DFT results

| formula | space group | system | lab value | theory | remark | mean atomic volume [Å³ per atom] |
|---|---|---|---|---|---|---|
| NbWS3Te | No. 6 | (001) biaxial strain, ε = -0.5% | - | PBE+D3(BJ) | - | 19.3 |
| RuCu2Al6 | No. 139 | - | - | MACE-MPA-0 (machine-learned potential) | - | 16.5 |
| SiO2 | C2221 | +1% uniaxial strain along [001] | unstrained SiO2 (C2221): volume = 15.08 Å³/atom (diffraction) | BKS (force field) | - | 15.0 |
| NbRu3O8 | No. 148 | under uniaxial strain of -1.2% in the [1-100] direction | - | DFT-PBE | - | 10.0 |
| Ru | - | - | volume = 13.55 Å³/atom (diffraction) | DFT (r2SCAN) | - | 13.5 |
| InCu3O2 | No. 51 | under 8 GPa | - | MACE-MPA-0 (machine-learned potential) | doubtful: it relaxed to a cell whose proportions differ from the given one's by over 8% | 13.5 |
| 3C-SiC | No. 216 | - | volume = 10.35 Å³/atom (diffraction) | DFT-PBE | - | 10.5 |
| Ba2HgB2O6 | No. 166 | under 7.5 GPa | - | MACE-MPA-0 (machine-learned potential) | - | 13.5 |
| Fe4O3F5 | No. 63 | - | - | PBE+U | - | 11.7 |
| matlockite-type PbFBr | - | - | volume = 22.10 Å³/atom (diffraction) | PET-MAD-S 1.6 (machine-learned potential) | - | 22.5 |
| Na4BaN2 | No. 141 | under 2 GPa | - | DFT-PBE | - | 21.2 |
| PbZnSe2 | No. 187 | - | - | PBE+D3(BJ) | - | 30.8 |